compound	space group	system	method	remark	result	experiment
cobalt distannide	I4/mcm	+3% (001) biaxial strain	r2SCAN	-	lowest optical phonon frequency at Γ (imaginary shown as negative) 93.16 cm^-1	-
CoPt₄Pd₃Si₈	Pm	+1.2% axial strain in the [100] direction	PBEsol	-	electronic DOS in a window of about ±0.4 eV centered on the Fermi energy 0.252 states/eV per atom; strain energy Es 1.221 meV atom⁻¹; longitudinal stress in uniaxial tension (+) or compression (−) 2.255 GPa	-
HfSnGe₄Si₂O₁₆	Cm	(100) plane strained biaxially by -3%, remaining dimensions unchanged	PBEsol	-	strain energy Es 40.54 meV atom⁻¹; ⟨σ∥⟩ (tension positive) -23.11 GPa	-
silicon diselenide	I4̄2d	-	MACE-MPA-0 (machine-learned potential)	-	volume per atom 28 A^3/atom	SiSe2 (Ibam): volume 28.28 Å³/atom (diffraction)
GaAlSb2	P3m1	-	PBE+D3(BJ)	-	volume per atom 29 A^3/atom	-
Tl₃Br₂I	P6̄m2	+1% axial strain in the [0001] direction	r2SCAN	-	computed band gap 2.1 eV	-
HfTi₂Nb₃N₆	C2/m	uniaxial [001] strain of +2%, laterally clamped	PBEsol	-	⟨dNN⟩ 2.137 Å; shortest Nb–X distance (X in the first shell) 2.145 Å; longest Nb–neighbour distance in the first coordination sphere 2.262 Å	-
ordered Ge₀.₇₅Si₀.₂₅	Cm	sheared by +6.75% between the [001] and [010] axes	GFN1-xTB (tight binding)	-	strain energy Es 14.81 meV atom⁻¹; shear stress component 2.910 GPa	-
fcc copper	-	pressurized to 6 GPa	WC	-	electronic DOS in a window of about ±0.2 eV centered on the Fermi energy 0.292 states/eV per atom; ⟨vF⟩ 10.99 10⁵ m/s	-
TiSiC₂	P3m1	(112̄0) plane strained biaxially by +1.6%, remaining dimensions unchanged	HSE06	-	computed band gap 1.7 eV	-
ScInO₃	R3c	lattice parameters set to ScBiO₃ values	PBE	doubtful	hole effective mass (harmonic mean over directions) 0.894 m_e	-
SrPd₂Ga₂	I4/mmm	-	PBE	-	volume per atom 21 A^3/atom	-